Computed values

With r²SCAN, we obtain for Ga$_{3}$Al$_{2}$N$_{4}$P (R3m) a lattice constant a of 3.261 Å, a lattice constant c of 40.75 Å, a density of 4.649 g/cm³, a mean distance to the nearest neighbour of 1.958 Å, a shortest distance from N to its first shell of neighbours of 1.890 Å and a longest distance from N to its first shell of neighbours of 1.988 Å.
Calculations on the Y-Cu-Ag-Au compound Y$_{6}$Cu$_{4}$AgAu (I4/mmm) with GGA-PBEsol yield a lattice constant a of 4.915 Å, a lattice constant c of 20.81 Å, a density of 7.216 g/cm³ and a mean distance to the nearest neighbour of 2.984 Å.
Calculations on the Ag-Zn-In compound AgZnIn$_{2}$ (R$\bar{3}$m) with r²SCAN yield a lattice constant a of 3.287 Å, a lattice constant c of 26.45 Å, a density of 8.106 g/cm³ and a mean distance to the nearest neighbour of 2.900 Å.
Calculations on Rb2Ag2ZrSe4 (C222) (at 1 GPa) with HSE yield a lattice constant a of 6.228 Å, a lattice constant b of 13.84 Å, a lattice constant c of 6.208 Å, a density of 4.926 g/cm³, a mean distance to the nearest neighbour of 2.800 Å and a shortest distance from Se to its first shell of neighbours of 2.537 Å.
In experiments on C12H12Br4CuN2 (P-1), a = 6.244, b = 7.459, c = 9.59 Å (single crystal, 120 K, single-crystal X-ray diffraction, on the paper's own axes). Calculations on C12H12Br4CuN2 (P-1) with r²SCAN+D3(BJ) yield a lattice constant a of 6.757 Å, a lattice constant b of 7.495 Å, a lattice constant c of 8.424 Å, a density of 2.516 g/cm³, a mean distance to the nearest neighbour of 1.314 Å and a shortest distance from Cu to its first shell of neighbours of 2.417 Å.
Measurements on FePt (P4/mmm) at ambient pressure find a = 2.722, c = 3.7 Å (diffraction). Measurements on FePt (tetraferroplatinum, tetragonal, P4/mmm) at ambient pressure find a density of 15.16 g/cm³. Calculations on L10 iron platinum (P4/mmm) (under 8 GPa) with GGA-PBEsol yield a lattice constant a of 2.656 Å, a lattice constant c of 3.679 Å, a density of 16.05 g/cm³, a mean distance to the nearest neighbour of 2.629 Å, a shortest distance from Fe to its first shell of neighbours of 2.629 Å and a longest distance from Fe to its first shell of neighbours of 2.656 Å.
In the lab, IrGe4 (P3121) shows a = 6.209, c = 7.779 Å (single crystal, 300 K, X-ray diffraction). With r²SCAN, we obtain for iridium germanide (IrGe$_{4}$) (P3$_{1}$21) a lattice constant a of 6.235 Å, a lattice constant c of 7.802 Å, a density of 9.156 g/cm³, a mean distance to the nearest neighbour of 2.551 Å, a shortest distance from Ir to its first shell of neighbours of 2.532 Å and a longest distance from Ir to its first shell of neighbours of 2.594 Å.
With r²SCAN, we obtain for GaB$_{5}$N$_{3}$P$_{3}$ (Cm) a lattice constant a of 11.41 Å, a lattice constant b of 2.824 Å, a lattice constant c of 7.534 Å, a density of 3.621 g/cm³, a mean distance to the nearest neighbour of 1.698 Å and a β of the conventional cell of 102.2 °.
Experimentally, Li2ZnTi3O8 (ordered spinel, P4332) has a density of 3.97 g/cm³ (X-ray density). With r²SCAN, we obtain for lithium zinc titanium oxide (Li$_{2}$ZnTi$_{3}$O$_{8}$) (P2$_{1}$3) a lattice constant a of 8.347 Å, a density of 4.008 g/cm³, a mean distance to the nearest neighbour of 1.918 Å, a shortest distance from Ti to its first shell of neighbours of 1.858 Å and a longest distance from Ti to its first shell of neighbours of 2.071 Å.
With GGA-PBEsol, we obtain for Fe2CoCuB4 (Imm2) (uniaxially strained by -2.4% along [100]) a lattice constant a of 2.829 Å, a lattice constant b of 3.006 Å, a lattice constant c of 14.66 Å, a density of 7.388 g/cm³, a mean distance to the nearest neighbour of 1.940 Å and a shortest distance from Fe to its first shell of neighbours of 2.002 Å.
As measured, Bi2GeO5 (Cmc21) has a = 15.667, b = 5.493, c = 5.376 Å (diffraction, on the paper's own axes). With r²SCAN, we obtain for Bi$_{2}$GeO$_{5}$ (Cmc2$_{1}$) ((001)-plane biaxial strain: +3%) a lattice constant a of 16.20 Å, a lattice constant b of 5.687 Å, a lattice constant c of 5.345 Å, a density of 7.694 g/cm³, a mean distance to the nearest neighbour of 1.964 Å and a shortest distance from Ge to its first shell of neighbours of 1.748 Å.
With r²SCAN, we obtain for LaIrSbO$_{6}$ (P$\bar{3}$1c) a lattice constant a of 5.305 Å, a lattice constant c of 10.33 Å, a density of 7.244 g/cm³ and a mean distance to the nearest neighbour of 2.056 Å.
With GGA-PBEsol, we obtain for the Fe-Pd-Cu compound FePd$_{8}$Cu$_{2}$ (C2/m) ((001)-plane biaxial strain: +2%) a lattice constant a of 13.90 Å, a lattice constant b of 3.923 Å, a lattice constant c of 5.917 Å, a density of 11.06 g/cm³, a mean distance to the nearest neighbour of 2.624 Å and a shortest distance from Fe to its first shell of neighbours of 2.634 Å.
With GGA-PBEsol, we obtain for CaPdCu (Imma) a lattice constant a of 5.080 Å, a lattice constant b of 5.508 Å, a lattice constant c of 7.402 Å, a density of 6.735 g/cm³ and a mean distance to the nearest neighbour of 2.734 Å.
With r²SCAN, we obtain for ordered LuW$_{0.5}$Mo$_{0.5}$ (P4mm) a lattice constant a of 3.281 Å, a lattice constant c of 8.011 Å, a density of 12.13 g/cm³, a mean distance to the nearest neighbour of 2.841 Å, a shortest distance from Lu to its first shell of neighbours of 2.985 Å and a longest distance from Lu to its first shell of neighbours of 3.683 Å.
In the lab, SeO3 (P-421c) shows a = 9.636, c = 5.28 Å (diffraction) and a density of 3.44 g/cm³. With r²SCAN+D3(BJ), we obtain for selenium trioxide (P$\bar{4}$2$_{1}$c) a lattice constant a of 9.600 Å, a lattice constant c of 5.073 Å, a density of 3.608 g/cm³, a mean distance to the nearest neighbour of 1.642 Å, a shortest distance from Se to its first shell of neighbours of 1.588 Å and a longest distance from Se to its first shell of neighbours of 1.593 Å.
Calculations on Co2PdSiO4 (Fmm2) (-3% biaxial strain in the (001) plane) with r²SCAN yield a lattice constant a of 6.407 Å, a lattice constant b of 6.439 Å, a lattice constant c of 8.921 Å, a density of 5.710 g/cm³, a mean distance to the nearest neighbour of 1.780 Å and a shortest distance from O to its first shell of neighbours of 1.629 Å.
As measured, TaSi2 (P6222) has a density of 9.1 g/cm³ (ceramic, 298 K). Calculations on tantalum disilicide (C2/m) with r²SCAN yield a lattice constant a of 9.374 Å, a lattice constant b of 2.807 Å, a lattice constant c of 8.217 Å, a density of 8.045 g/cm³, a mean distance to the nearest neighbour of 2.581 Å and a β of the conventional cell of 115.1 °.
Calculations on In5N4P (R3m) (+2% uniaxial strain along [11-20]) with r²SCAN yield a lattice constant a of 3.632 Å, a lattice constant c of 45.32 Å, a density of 6.273 g/cm³, a mean distance to the nearest neighbour of 2.199 Å, a shortest distance from N to its first shell of neighbours of 2.149 Å and a longest distance from N to its first shell of neighbours of 2.222 Å.
With r²SCAN+rVV10, we obtain for zirconium tin platinum selenide (ZrSnPt$_{2}$Se$_{8}$) (P1) ((001)-plane biaxial strain: -1%) a lattice constant a of 7.037 Å, a lattice constant b of 7.044 Å, a lattice constant c of 13.27 Å, a density of 7.218 g/cm³, a mean distance to the nearest neighbour of 2.553 Å and a shortest distance from Zr to its first shell of neighbours of 2.597 Å.
When Kr (Fm-3m) is measured, a = 5.71 Å (fcc, 92 K). When Kr (solid, Fm-3m) is measured, the density is 3.09 g/cm³ (solidified gas). With HSE06+D3, we obtain for krypton (Fm$\bar{3}$m) a lattice constant a of 6.021 Å, a density of 2.550 g/cm³, a mean distance to the nearest neighbour of 4.257 Å, a shortest distance from Kr to its first shell of neighbours of 4.257 Å and a longest distance from Kr to its first shell of neighbours of 4.257 Å.
With r²SCAN, we obtain for vanadium molybdenum silicide (V$_{3}$Mo$_{3}$Si$_{2}$) (R32) a lattice constant a of 6.753 Å, a lattice constant c of 8.270 Å, a density of 7.577 g/cm³, a mean distance to the nearest neighbour of 2.449 Å, a shortest distance from Si to its first shell of neighbours of 2.632 Å and a longest distance from Si to its first shell of neighbours of 2.711 Å.
With GGA-PBEsol, we obtain for BaLa2Se3 (P-3m1) a lattice constant a of 4.338 Å, a lattice constant c of 10.82 Å, a density of 6.139 g/cm³ and a mean distance to the nearest neighbour of 3.055 Å.
Calculations on In$_{3}$Al$_{2}$N$_{2}$As$_{3}$ (R3m) ((0001)-plane biaxial strain: +1.2%) with r²SCAN yield a lattice constant a of 3.919 Å, a lattice constant c of 47.36 Å, a density of 5.150 g/cm³, a mean distance to the nearest neighbour of 2.262 Å, a shortest distance from In to its first shell of neighbours of 2.155 Å and a longest distance from In to its first shell of neighbours of 2.597 Å.
With r²SCAN, we obtain for ordered Ta$_{8}$Al$_{0.5}$Ga$_{0.5}$ (C2/m) a lattice constant a of 10.30 Å, a lattice constant b of 9.668 Å, a lattice constant c of 6.830 Å, a density of 15.49 g/cm³, a mean distance to the nearest neighbour of 2.834 Å and a β of the conventional cell of 109.4 °.
Calculations on the Ta-Nb-Mn-Ni compound TaNbMn$_{2}$Ni$_{4}$ (P4/mmm) (uniaxially strained by +0.5% along [001]) with r²SCAN yield a lattice constant a of 3.678 Å, a lattice constant c of 7.534 Å, a density of 10.07 g/cm³, a mean distance to the nearest neighbour of 2.601 Å, a shortest distance from Ni to its first shell of neighbours of 2.601 Å and a longest distance from Ni to its first shell of neighbours of 2.642 Å.
With r²SCAN, we obtain for yttrium scandium telluride (YScTe$_{4}$) (C2/c) a lattice constant a of 7.058 Å, a lattice constant b of 14.29 Å, a lattice constant c of 7.522 Å, a density of 5.996 g/cm³, a mean distance to the nearest neighbour of 2.942 Å and a β of the conventional cell of 109.8 °.
With GGA-PBEsol, we obtain for lithium silver carbide (LiAgC$_{2}$) (P$\bar{6}$m2) a lattice constant a of 3.753 Å, a lattice constant c of 5.269 Å, a density of 3.586 g/cm³ and a mean distance to the nearest neighbour of 1.690 Å.
With rev-vdW-DF2, we obtain for RhSeSO8 (Cm) (at 4 GPa) a lattice constant a of 9.205 Å, a lattice constant b of 6.204 Å, a lattice constant c of 4.687 Å, a density of 4.330 g/cm³, a mean distance to the nearest neighbour of 1.620 Å and a shortest distance from O to its first shell of neighbours of 1.424 Å.
Measurements on CsPbBr3 (Pnma) find a = 5.874 Å (perovskite, on the paper's own axes) and a density of 4.87 g/cm³ (orthorhombic, 300 K). With r²SCAN, we obtain for orthorhombic CsPbBr3 (Pnma) a lattice constant a of 9.848 Å, a lattice constant b of 4.610 Å, a lattice constant c of 16.94 Å, a density of 5.006 g/cm³, a mean distance to the nearest neighbour of 3.117 Å and a shortest distance from Br to its first shell of neighbours of 2.867 Å.
Calculations on Ag2SbF8 (C2/m) with rev-vdW-DF2 yield a lattice constant a of 9.633 Å, a lattice constant b of 7.766 Å, a lattice constant c of 4.475 Å, a density of 4.970 g/cm³, a mean distance to the nearest neighbour of 2.034 Å and a β of the conventional cell of 102.3 °.
With HSE, we obtain for ordered Hg$_{0.5}$Zn$_{0.5}$O (R$\bar{3}$m) a lattice constant a of 3.240 Å, a lattice constant c of 18.04 Å, a density of 9.050 g/cm³, a mean distance to the nearest neighbour of 2.010 Å, a shortest distance from Hg to its first shell of neighbours of 1.967 Å and a longest distance from Hg to its first shell of neighbours of 1.967 Å.